Computed values

GGA-PBE gives SnSiN2O (space group Cc) a theoretical energy gap of 2.49 eV.
mBJ gives Zr3TiO8 (space group Amm2) (at 8 GPa) (remark: doubtful) a direction-averaged hole mass mh (harmonic mean) of 2.056 m₀.
LDA (VWN) gives tantalum digermanide (TaGe2) (space group I4/mmm) (+2% axial strain in the [100] direction) a DOS near EF (about ±0.2 eV) of 0.272 states/eV per atom and an average band velocity magnitude at EF of 7.871 10⁵ m/s.
RPBE gives NbGe2 (space group I4/mmm) a theoretical energy gap of 0.00 eV. In experiments on NbGe2 (P6222), the band gap is 0 eV (a metal, no gap).
GGA-PBE predicts that Pd3Fe (space group Pm-3m) (constrained to the Co3Fe lattice) has a bulk modulus B of 580 GPa. Experimentally, Pd3Fe (atomically ordered cubic (Cu3Au type), Pm-3m) has a bulk modulus of 188 GPa (single crystal, high-pressure single-crystal neutron diffraction).
RPBE predicts that Li3BiO4 (space group Pmn2_1) has a lowest optical-branch frequency at the BZ center (negative for an imaginary mode) of 65.38 cm⁻¹.
GGA-PBEsol predicts that Si3Ge2Sn (space group Imm2) (-2.4% strain along [100], no Poisson relaxation) has a nearest-neighbor distance averaged over all atoms of 2.413 Å, a minimum first-shell distance around Si of 2.378 Å and a maximum distance from Si to its first-shell neighbors of 2.540 Å.
PET-OMat-S (machine-learned potential) predicts that a 2D form of Sb2SeTe2 (-3% equibiaxial in-plane strain) (remark: without LO-TO splitting) has a highest phonon wavenumber at q = 0 (without LO–TO splitting) of 189 cm⁻¹.